Calculated properties

- rhombohedral Sb: LDA K_0 48 GPa; vs measured: bulk modulus = 38.3 GPa (298 K)
- YbAgGe (ytterbium silver germanide) in P-62m: rev-vdW-DF2 K_0 74 GPa
- EuB6 (europium boride) in Pm-3m: HSEsol K_0 159 GPa; vs measured: bulk modulus = 167 GPa (200 K, from elastic constants)
- zircon-type LuO4P in I4_1/amd: r2SCANh K_0 165 GPa; vs measured: bulk modulus = 184 GPa (powder, high-pressure X-ray diffraction)
- brownmillerite Ca2Fe2O5: PBE+D3 K_0 125 GPa
- szomolnokite (FeSO4·H2O) in C2/c: r2SCAN0, Reuss's bound, as under hydrostatic pressure K_0 48 GPa; vs measured: bulk modulus = 45 GPa (high-pressure diffraction)
- rhombohedral B4C in R-3m: optB86b-vdW K_0 227 GPa; vs measured: bulk modulus = 235 GPa (ambient, ultrasonic)
- CGeV2 in P6_3/mmc: revPBE+D3 K_0 210 GPa; vs measured: bulk modulus = 165 GPa (MAX phase)